Compound, Space group, Functional, Calculated minimum direct band gap [eV], observed
monoclinic Cs2Sn2S5, "C2/c, monoclinic", HSE06, 2.42, -
tetragonal BaGeN2, "I-42d, tetragonal", HSE06, 3.98, -
Cs5S2Cl, P212121, HSE06, 3.13, -
NaCdCl3, R-3, HSE06, 5.34, -
cubic TiAuGa, "F-43m, cubic", HSE06, 1.37, -
monoclinic Cs2NaVO4, "P21/m, monoclinic", HSE06, 5.67, -
monoclinic BaPb2TeO6, "C2/m, monoclinic", r²SCANh, 3.97, -
monoclinic copper germanium sulfide, "Cc, monoclinic", HSE06, 1.20, band gap = 1.59 eV (exciton photoluminescence)
monoclinic CsAuSb, "C2/m, monoclinic", HSE06, 0.41, -
CsLa2CuS4, Cmcm, HSE06, 2.00, -
triclinic (H3O)Na3(SO4)2·H2O, "P1, triclinic", HSE06, 7.00, -
Mn2RuSbO6, P1, r²SCAN+U, 0.72, -